PdMnP (P6̄2m, No. 189) | GGA-PBEsol | density of electronic states g(E) within roughly 0.4 eV on either side of the Fermi level 0.627 states/eV per atom | DOS spin polarization near E_F -48.73 % | largest on-site spin moment 1.990 μB
Ti9Sc2Al25 (Cm), close pair | HSE | density of electronic states g(E) within roughly 0.4 eV on either side of the Fermi level 0.409 states/eV per atom
K2NbSnO6 (Fm-3m), Ga substituting for Sn, 1 in 4 | r²SCAN | density of electronic states g(E) within roughly 0.4 eV on either side of the Fermi level 0.576 states/eV per atom
Cu3AsSe4 (Pmn21) | GGA-PBEsol | density of electronic states g(E) within roughly 0.4 eV on either side of the Fermi level 0.391 states/eV per atom
SrBa₃As (R3̄m, No. 166), La dopant on a Ba site (La_Ba), site fraction 1/21 | GGA-PBEsol | density of electronic states g(E) within roughly 0.4 eV on either side of the Fermi level 1.274 states/eV per atom
ZrNi2Sb (P63/mmc), Al substituting for Ni, 1 in 16 | LDA | density of electronic states g(E) within roughly 0.4 eV on either side of the Fermi level 0.501 states/eV per atom
bismuth cobaltite (BiCoO₃) (Pnma, No. 62) | GGA-PBEsol | density of electronic states g(E) within roughly 0.4 eV on either side of the Fermi level 0.533 states/eV per atom
Ag₁₄PdPt (Amm2, No. 38), neutral Pt-on-Ag antisite (Pt_Ag) (site 5 of 7), 32 atoms/cell | rMS-RPBEl | density of electronic states g(E) within roughly 0.4 eV on either side of the Fermi level 0.353 states/eV per atom
NiPt₂Co₅ (R3m, No. 160), Cu dopant on a Co site (Cu_Co) (site 3 of 5), 20% Cu-doped | AM05 | density of electronic states g(E) within roughly 0.4 eV on either side of the Fermi level 1.163 states/eV per atom | DOS spin polarization near E_F -61.85 % | net spin magnetization integrated over the cell 8.034 μB | largest on-site spin moment 1.810 μB
Al₂FeMn (Cmcm, No. 63) | GGA-PBEsol | density of electronic states g(E) within roughly 0.4 eV on either side of the Fermi level 0.907 states/eV per atom | DOS spin polarization near E_F -66.37 % | largest on-site spin moment 2.089 μB
In₃Rh₂Sc₃ (P6̄2m, No. 189), Al dopant on an In site (Al_In), site fraction 1/9 | r2SCAN+SOC | density of electronic states g(E) within roughly 0.4 eV on either side of the Fermi level 0.590 states/eV per atom
Ta2N (P-31m), P substituting for N (site 2 of 2), 1 in 9 | r²SCAN | density of electronic states g(E) within roughly 0.4 eV on either side of the Fermi level 0.372 states/eV per atom
pyrochlore V₂Y₂O₇, Bi dopant on an Y site (Bi_Y), site fraction 1/8 | HSE | density of electronic states g(E) within roughly 0.4 eV on either side of the Fermi level 0.001 states/eV per atom | net spin magnetization integrated over the cell 8 μB | largest on-site spin moment 0.894 μB
V₄CaO₁₀ (Pm, No. 6), Cr dopant on a vanadium site (Cr_V) (site 2 of 4), site fraction 1/8 | GGA-PBEsol (remark: doubtful: the cell isn't fully relaxed) | density of electronic states g(E) within roughly 0.4 eV on either side of the Fermi level 0.267 states/eV per atom | DOS spin polarization near E_F -19.77 % | net spin magnetization integrated over the cell 0.148 μB | largest on-site spin moment 0.537 μB
Ru₅VSc₄ (P4/mmm, No. 123), neutral Ru-on-vanadium antisite (Ru_V), 40 atoms/cell | r²SCAN | density of electronic states g(E) within roughly 0.4 eV on either side of the Fermi level 0.676 states/eV per atom
Sc₅Se₄ (I4/m, No. 87), Br dopant on a Se site (Br_Se), site fraction 1/12 | HSE | density of electronic states g(E) within roughly 0.4 eV on either side of the Fermi level 0.614 states/eV per atom
CoV₃ (Pm3̄n, No. 223) | HISS (remark: doubtful: the average over energy may be far from the value at the Fermi level itself, and can even change the other way) | density of electronic states g(E) within roughly 0.4 eV on either side of the Fermi level 0.469 states/eV per atom
NiPt₃Se₈ (R3̄m, No. 166), Au dopant on a Pt site (Au_Pt), site fraction 1/12 | r2SCAN+rVV10 | density of electronic states g(E) within roughly 0.4 eV on either side of the Fermi level 0.271 states/eV per atom
BiIn2Sb3Te9 (P1), neutral Te vacancy (site 7 of 9), 30-atom cell | rVV10 | density of electronic states g(E) within roughly 0.4 eV on either side of the Fermi level 0.333 states/eV per atom
FeCoNi2 (P-3m1) | GGA-PBEsol | density of electronic states g(E) within roughly 0.4 eV on either side of the Fermi level 1.101 states/eV per atom | DOS spin polarization near E_F -51.47 % | largest on-site spin moment 2.421 μB
NbMo3S2Se6 (P3m1), neutral Mo vacancy (site 3 of 3), 36-atom cell | rMS-RPBEl | density of electronic states g(E) within roughly 0.4 eV on either side of the Fermi level 0.404 states/eV per atom
Ba3CaMg (Cmcm), neutral Ca-on-Ba antisite (4-fold site), 30-atom cell | HSE | density of electronic states g(E) within roughly 0.4 eV on either side of the Fermi level 1.155 states/eV per atom
Ga₄CuPd₃Y₂ (P4̄m2, No. 115), neutral Pd monovacancy (V_Pd) (5-fold site), 30 atoms/cell | AM05 | density of electronic states g(E) within roughly 0.4 eV on either side of the Fermi level 0.570 states/eV per atom
L12 Fe3Ga (Pm-3m) | SOGGA | density of electronic states g(E) within roughly 0.4 eV on either side of the Fermi level 0.689 states/eV per atom | DOS spin polarization near E_F -13.56 % | largest on-site spin moment 2.307 μB; vs experimental value: Fe3Ga (Fm-3m): ordered moment 2.5 μB (for Fe)
Li2NiO6I (R3) | GGA-PBEsol | density of electronic states g(E) within roughly 0.4 eV on either side of the Fermi level 0.291 states/eV per atom | DOS spin polarization near E_F 58.12 % | largest on-site spin moment 0.678 μB
CuPt-type AgPd | HISS | density of electronic states g(E) within roughly 0.4 eV on either side of the Fermi level 0.277 states/eV per atom
LaScNiP2 (P63mc), neutral La vacancy, 30-atom cell | GGA-PBEsol | density of electronic states g(E) within roughly 0.4 eV on either side of the Fermi level 0.425 states/eV per atom
ZnPd₆Zr (P4/mmm, No. 123), neutral O in an interstitial position (Oᵢ), 32 atoms/cell | LDA | density of electronic states g(E) within roughly 0.4 eV on either side of the Fermi level 0.597 states/eV per atom
AgMnSc₂C (P4/mmm, No. 123) | MS0 (remark: not the ground state) | density of electronic states g(E) within roughly 0.4 eV on either side of the Fermi level 0.497 states/eV per atom | DOS spin polarization near E_F -3.90 % | largest on-site spin moment 3.435 μB
CuAg₃ (P4/nmm, No. 129), neutral Cu self-interstitial (Cuᵢ), 32 atoms/cell | r²SCAN | density of electronic states g(E) within roughly 0.4 eV on either side of the Fermi level 0.266 states/eV per atom
Co3Sn4 (R-3m), neutral Co vacancy (next to 1 Co and 7 Sn), 28-atom cell | GGA-PBEsol | density of electronic states g(E) within roughly 0.4 eV on either side of the Fermi level 0.828 states/eV per atom | DOS spin polarization near E_F -17.09 % | net spin magnetization integrated over the cell 2.594 μB | largest on-site spin moment 0.626 μB
BaSbAs₂ (C2/m, No. 12) | r²SCAN | density of electronic states g(E) within roughly 0.4 eV on either side of the Fermi level 0.090 states/eV per atom